{"compound": "KF", "space_group": "Fm-3m", "method": "PBEsol", "volume [Å³/atom]": 18.7, "experimental value": "volume = 19.11 Å³/atom (diffraction)"}
{"compound": "indium gallium phosphide (InGaP2)", "space_group": "Cm", "method": "PBEsol", "average distance from In to its 4 nearest neighbors [Å]": 2.524}
{"compound": "hafnium zirconium nitride (Hf3Zr2N5)", "space_group": "C2/m", "system": "neutral point defect Vac_{N} (site 1 of 3), 30-site supercell", "method": "r2SCAN", "DOS near E_F (about ±0.4 eV) [states/eV per atom]": 0.293}
{"compound": "Cd2PCl", "system": "film, in (11-20) orientation,, with a thickness of about 9 Å, orientation given in the ordered crystal's own axes", "method": "PBE", "theoretical lowest direct bandgap [eV]": 0.952}
{"compound": "titanium tantalum silicide (TiTaSi4)", "space_group": "P2/c", "system": "(010) slab, film thickness 8.6 Å", "method": "PBEsol", "work function Φ [eV]": 4.24}
{"compound": "intermetallic FeCoNi(11-20) surface", "space_group": "P3m1", "system": "film thickness 4.9 Å", "method": "PBEsol", "mean distance to the closest neighbouring atom [Å]": 2.368, "slab thickness between the outermost nuclei [Å]": 3.677, "minimum nearest-neighbour distance [Å]": 2.344}
{"compound": "indium gallium aluminum nitride (In2GaAlN4)", "space_group": "I-4", "system": "point defect Cd_{Ga}, 1 in every 4 substituted", "method": "mBJ", "largest on-site spin moment [Bohr magnetons]": 0.199}
{"compound": "GeAsSe", "space_group": "Pnna", "system": "2D slab, 1-layer slab", "method": "HSE06@PBE", "theoretical VBM–CBM gap [eV]": 2.74}
{"compound": "titanium tungsten silicide (TiWSi4)", "space_group": "F222", "method": "PBE", "DOS near E_F (about ±0.2 eV) [states/eV per atom]": 0.330}
{"compound": "Bi3Sb3Se3Te5S", "system": "2D slab", "method": "r2SCAN", "remark": "doubtful: it includes the strain energy of another functional's geometry", "E_f [eV atom⁻¹]": -0.26}
{"compound": "PbSiGe2", "space_group": "R3m", "method": "r2SCAN", "DOS near E_F (about ±0.4 eV) [states/eV per atom]": 0.139}
{"compound": "PtAgCuZn", "space_group": "Pmm2", "method": "optB86b-vdW", "remark": "doubtful: it includes the strain energy of another functional's geometry", "E_f [eV atom⁻¹]": -0.12}